First-principles data

1. α-chromium metal: PET-OMat-S (machine-learned potential) bulk modulus 204 GPa; vs experiment: bulk modulus 160.2 GPa
2. PdNi₃Sn₄ [Pm]: PW91 (remark: doubtful: it includes the strain energy of another functional's geometry) formation energy -0.25 eV/atom
3. Pb3ZrTi2O9 [P4mm], +1.5% biaxial strain in the (001) plane: DFT-PBE lattice constant a 3.981 Å, lattice constant c 13.35 Å, density 7.479 g/cm³, mean distance to the nearest neighbour 2.048 Å, shortest distance from Zr to its first shell of neighbours 1.944 Å, longest distance from Zr to its first shell of neighbours 2.076 Å
4. GeSi₇C₈ [P3m1]: GFN1-xTB (tight binding) volume 11.4 Å³/atom
5. Bi5SbTe6 [P3m1], +0.75% biaxial strain in the (0001) plane: PBE+D3(BJ) volume 33.4 Å³/atom
6. 2H-aluminium phosphide: HSE06@PBE calculated smallest direct gap 3.149 eV; vs experiment: AlP (F-43m): smallest direct gap 3.62 eV
7. GaB2N2P [Amm2]: DFT (LDA) mean electron effective mass 0.34 m_e
8. Mo4FeCoB4 [P4/m], -1% biaxial strain in the (110) plane: MACE-MPA-0 (machine-learned potential) volume 10.2 Å³/atom
9. AlBNP [P3m1], +1% isotropic strain within the (0001) plane: DFT (LDA) energy relative to the unstrained cell 3.073 meV/atom, mean in-plane stress, positive in tension 4.312 GPa
10. CaSc₂Si₂O₈ [P3̄c1]: SCAN calculated band gap 5.16 eV
11. TaMo [Pm3̄m]: optB88-vdW (remark: without LO-TO splitting) highest zone-center phonon frequency 219 cm-1
12. BaSr2Sb2 [Cmc21]: HSE06@PBE calculated band gap 0.86 eV
13. bcc Fe [Im-3m], started as Fmmm: DFT-PBEsol density 8.572 g/cm³, mean distance to the nearest neighbour 2.413 Å, lattice constant a 2.786 Å, shortest distance from Fe to another atom 2.413 Å; vs experiment: density 7.86 g/cm³ (pure), a = 2.87 Å (298 K)
14. MgCd [Pm3̄m]: AM05 (remark: doubtful) mean Fermi velocity 12.43 10⁵ m/s
15. double perovskite Ba₂NiMoO₆: DFT-r2SCAN (remark: not the ground state) largest spin moment on one atom 1.677 μB; vs experiment: ordered moment 2.04 μB (for Ni, by neutron diffraction, on a powder)
16. CaSc₂SnO₆ [R3̄]: DFT-PBE elastic constant C13 59.90 GPa, elastic constant C33 208.0 GPa, elastic constant C44 53.95 GPa, Poisson's ratio (Hill average) 0.270, longitudinal speed of sound in a polycrystal 7.105 km/s, transverse speed of sound in a polycrystal 3.989 km/s